Computed values

DFT-LDA run on SiC₃ (Pmm2, #25) finished: calculated minimum direct band gap = 1.051 eV
r2SCAN meta-GGA run on SrNi₃V₄O₁₂ (P1̄, #2) finished: net spin moment = 0.10 μ_B/atom
PBE+D3(BJ) run on VSnS2Se2 (P3m1), +2.25% biaxial strain in the (0001) plane finished: length of lattice vector a = 3.612 Å, length of lattice vector c = 11.57 Å, crystallographic density Dx = 4.977 g cm⁻³, mean NN distance = 2.553 Å, shortest bond length from Sn to its first coordination sphere = 2.565 Å, first-shell Sn bond distance (max.) = 2.568 Å
DFT (PBEsol) run on rutile-type WO₂ finished: D(E) averaged from about 0.2 eV below to about 0.2 eV above EF = 0.295 states/eV per atom
DFT-LDA run on calomel (HgCl), -2% biaxial strain in the (100) plane finished: CBM effective mass = 0.43 m0
DFT (PBEsol) run on Zr₃Mg (Pm3̄n, #223) finished: bulk modulus K = 85 GPa
DFT (PBE) run on Pt₂Te₂SeS (Pm, #6) finished: crystallographic density Dx = 9.204 g cm⁻³, mean NN distance = 2.567 Å, length of lattice vector a = 5.169 Å, b-axis length = 3.904 Å, length of lattice vector c = 6.763 Å, conventional unit cell angle β = 90.17 degrees
GW (G₀W₀@LDA) run on InGaAlP₃ (P3m1, #156), +2% biaxial strain in the (0001) plane, other dimensions held finished: calculated bandgap = 1.62 eV
DFT (PBEsol) run on fluorite-type LuH₂ (Fm3̄m, #225) finished: D(E) averaged from about 0.2 eV below to about 0.2 eV above EF = 0.192 states/eV per atom, average Fermi velocity = 7.193 10⁵ m/s, Hill-averaged shear modulus GH = 64.90 GPa, Young's modulus (Voigt–Reuss–Hill average) = 159.6 GPa, second-order elastic constant C11 = 159.7 GPa, second-order elastic constant C12 = 67.65 GPa
PBE+D3(BJ) run on AuCuSn₂ (Pnnm, #58), -1.5% biaxial strain in the (100) plane finished: calculated bandgap = 0.00 eV
PBE+D3(BJ) run on Si₂GeO₆ (C222, #21), -1.6% biaxial strain in the (001) plane finished: calculated minimum direct band gap = 4.709 eV
DFT (PBE) run on ordered In₀.₈Al₀.₂P (Imm2, #44) finished: harmonic mean of the directional hole effective masses = 0.172 m0
r2SCAN meta-GGA run on ordered Sn₀.₂Ge₀.₈Te (Cm, #8), +1.2% biaxial strain in the (001) plane finished: harmonic mean of the directional hole effective masses = 0.180 m0, E_strained − E_unstrained = 2.058 meV/atom, half-trace of the in-plane stress tensor (compression negative) = 0.958 GPa
WC run on ordered GaAs₀.₅Sb₀.₅ (P3m1, #156) finished: V/N = 25.6 Å³ per atom
PET-OMat-S (machine-learned potential) run on Mo₂ZrTiN₄ (Pmm2, #25) (remark: without LO-TO splitting) finished: highest phonon wavenumber at q = 0 (without LO–TO splitting) = 615 cm⁻¹
DFT (PBE) run on Ni₃AuAg₂ (P3̄m1, #164) finished: crystallographic density Dx = 11.43 g cm⁻³, mean NN distance = 2.637 Å, length of lattice vector a = 4.323 Å, length of lattice vector c = 5.287 Å, mean distance between the silver site and the 14 closest atoms = 2.821 Å
PW91 run on MoN (P6̄2m, #189) finished: formation energy from the elements = -0.48 eV atom⁻¹ [observed: MoN (phase not stated): formation enthalpy -17 kcal/mol]
DFT (PBEsol) run on InGa4As2Sb3 (I-4m2) finished: lowest optical-branch frequency at the BZ center (negative for an imaginary mode) = 33.41 cm⁻¹
DFT (PBE) run on CuScHfTiO₆ (R3, #146) finished: crystallographic density Dx = 6.087 g cm⁻³, mean NN distance = 1.986 Å, length of lattice vector a = 5.263 Å, length of lattice vector c = 14.70 Å, mean distance between the scandium site and the 6 closest atoms = 2.158 Å
DFT (PBE) run on TaC (P6̄2m, #189) finished: V/N = 12.2 Å³ per atom [observed: TaC (Fm-3m): volume 11.04 Å³/atom (diffraction)]
LAK run on Cs₂Cd₂Br₃Cl₃ (R3̄m, #166) finished: formation energy from the elements = -1.78 eV atom⁻¹
HSE06 hybrid DFT run on ordered Hf₀.₅Zr₀.₅O₂ (Cmmm, #65), +0.5% biaxial strain in the (001) plane finished: calculated minimum direct band gap = 5.177 eV
DFT (PBE) run on Ni₅Pd₃ (I4/mmm, #139), +0.5% biaxial strain in the (001) plane finished: calculated bandgap = 0.00 eV
r2SCAN meta-GGA run on ordered W₀.₅Mo₀.₅Te₂, freestanding sheet finished: lowest optical-branch frequency at the BZ center (negative for an imaginary mode) = 74.46 cm⁻¹